FePtNi6 in P4/mmm, #123; WC; average DOS within approximately ±0.2 eV of the Fermi level 1.231 states/eV per atom; electron spin polarization in an energy window around EF -60.25 %; largest single-site spin moment (m_max) 2.787 μB
4H-SiC in P6_3mc, #186, at a pressure of 8 GPa; Tersoff (force field); mean atomic volume 9.8 Å³ per atom; vs lab value: SiC (R3m) at ambient pressure: volume 10.36 Å³/atom (diffraction)
BiTeF in P6_3mc, #186; LDA (remark: without LO-TO splitting); highest phonon wavenumber at q = 0 (without LO–TO splitting) 212 cm-1
Sc2GaN3 in P-3m1, on the lattice of Sc2AlN3; SevenNet-l3i5 (machine-learned potential); elastic tensor component C44 83.40 GPa; ν_VRH 0.310; longitudinal sound speed in the polycrystalline material 8.300 km s⁻¹; transverse sound velocity vt of the polycrystalline aggregate 4.357 km s⁻¹; ΘD (elastic) 663.5 K
HfZr2VN4 in P4mm, +1% biaxial strain in the (001) plane; GGA-PBE; mean atomic volume 11.6 Å³ per atom
cubic perovskite SrNbO3; GGA-PBE; longitudinal sound speed in the polycrystalline material 7.107 km s⁻¹; transverse sound velocity vt of the polycrystalline aggregate 3.851 km s⁻¹; ΘD (elastic) 538.6 K
ThPt2Si2 in P4/nmm, #129, (001) plane strained biaxially by -2%; r²SCAN; lattice constant a 4.191 Å; c-axis length 10.03 Å; theoretical density 12.79 g cm⁻³; average nearest-neighbor distance 2.595 Å; shortest bond length from Th to its first coordination sphere 3.184 Å; d_max from Th to its first coordination shell 3.832 Å; vs lab value: unstrained ThPt2Si2 (P4/nmm): a = 4.255, c = 9.784 Å (diffraction)
InGa4P4Sb in R3m, +0.5% uniaxial strain along [0001]; LDA; energy relative to the unstrained structure 0.249 meV per atom; uniaxial stress σ (positive in tension) 0.691 GPa